We ran r2SCAN on InGaAl2N4 in P-6m2 (at 4 GPa) and found that its hole mass (harmonic mean over directions) is 0.599 m_e.

We ran LAK on Ge1 O8 Si1 Ti2 in Imm2 and found that its mean electron effective mass is 1.57 electron masses.

When C1 Ge1 Li4 O6 in C2 (at 12 GPa) is calculated with r2SCAN (remark: doubtful), the mean electron effective mass is 1.56 electron masses.

When As1 Sb1 Zn3 in Cmme (at 1.5 GPa) is calculated with PBEsol, the lattice constant a is 7.705 Å, the lattice constant b is 8.899 Å, the lattice constant c is 6.218 Å, the density is 6.120 g/cm³, the mean distance to the nearest neighbour is 2.532 Å and the mean distance from the Zn site to its 8 nearest neighbours is 2.817 Å.

When CoSi in P63/mmc is calculated with GFN1-xTB (tight binding), the energy relative to the P213 structure is -4.09 meV/atom.

We ran PBEsol on Ge1 Pb1 S3 Se1 in P1 (on the lattice of SnGeSeS3) and found that its mean electron effective mass is 0.20 electron masses.

When Mo1 N3 W2 in Amm2 (+2% biaxial strain in the (001) plane, other dimensions held) is calculated with r2SCAN (remark: doubtful), the energy relative to the unstrained cell is 22.89 meV/atom.

When Li1 Pt2 Zr1 in Fm-3m is calculated with PBE, the density of states within about 0.2 eV of the Fermi level is 0.475 states/eV per atom and the mean Fermi velocity is 7.492 10⁵ m/s.

We ran vdW-DF on Fe1 Na1 O2 in C2/m and found that its net magnetic moment is 0.00 μB per atom. As measured, Fe1 Na1 O2 (R-3m) has a saturation moment per atom of 1.25 μB (in a saturating field, pulsed-field magnetization to 25 T).

When C4 Hf3 Mo3 Si2 in P-3m1 is calculated with PBEsol, the density of states within about 0.4 eV of the Fermi level is 0.464 states/eV per atom.

When Cd6SSe5 in P3m1 is calculated with PET-MAD-S 1.6 (machine-learned potential), the elastic constant C44 is 13.75 GPa, the Poisson's ratio (Hill average) is 0.354, the longitudinal speed of sound in a polycrystal is 3.647 km/s, the transverse speed of sound in a polycrystal is 1.734 km/s and the elastic Debye temperature is 190.7 K.

When Sr2BiNbO6 in Pmm2 is calculated with PBEsol, the mean electron effective mass is 1.77 electron masses.

We ran PBEsol on PtRuGeSi in P4mm and found that its density of states within about 0.2 eV of the Fermi level is 0.598 states/eV per atom, its mean Fermi velocity is 3.113 10⁵ m/s, its spin polarisation near the Fermi level is 16.62 % and its largest spin moment on one atom is 0.386 μB.

We ran PBEsol on rutile MnO2 (-2.4% biaxial strain in the (001) plane) and found that its net magnetic moment is 0.00 μB per atom.

When Cd2 S1 Te1 in P3m1 is calculated with PBEsol, the density is 5.450 g/cm³, the mean distance to the nearest neighbour is 2.614 Å, the lattice constant a is 4.349 Å, the lattice constant c is 21.46 Å and the mean distance from the Cd site to its 4 nearest neighbours is 2.676 Å.

We ran PBEsol on GaNi2Cu in Fm-3m and found that its density of states within about 0.2 eV of the Fermi level is 0.584 states/eV per atom and its mean Fermi velocity is 4.904 10⁵ m/s.

When Bi1 Sb1 Se3 in R3m (+0.5% biaxial strain in the (0001) plane) is calculated with PBE+D3(BJ) (remark: without LO-TO splitting), the highest zone-center phonon frequency is 191 cm⁻¹.

We ran rev-vdW-DF2 on Ga4 N3 Sb1 in P3m1 (at 0.5 GPa) and found that its density of states within about 0.2 eV of the Fermi level is 0.137 states/eV per atom.

We ran LDA on As2 B3 In1 N2 in P3m1 and found that its calculated band gap is 0.00 eV.

We ran MACE-MPA-0 (machine-learned potential) on C1 Hf3 N4 Zr2 in Immm (+2.4% biaxial strain in the (001) plane) and found that its energy relative to the unstrained cell is 21.51 meV/atom and its mean in-plane stress, positive in tension is 11.55 GPa.

When B1 RbCl is calculated with PBEsol, the volume is 35.0 Å³ per atom. In experiments on it, the volume is 35.63 Å³/atom (diffraction).

We ran PBE on MgSn3 in Cmmm (remark: doubtful: the k-mesh, or the interpolation on it, may be too coarse) and found that its density of states within about 0.2 eV of the Fermi level is 0.491 states/eV per atom and its mean Fermi velocity is 9.252 10⁵ m/s.

When CuPt-ordered InGaP2 (+1.5% biaxial strain in the (0001) plane, other dimensions held) is calculated with PBEsol, the calculated smallest direct gap is 0.344 eV. Experimentally, unstrained Ga0.5In0.5P (CuPt-ordered, R3m) has a band gap of 1.85 eV (298 K, ordered alloy, smallest gap observed).

We ran r2SCAN on Mg2 Pb2 Se3 Te1 in P3m1 and found that its hole mass (harmonic mean over directions) is 1.043 m_e.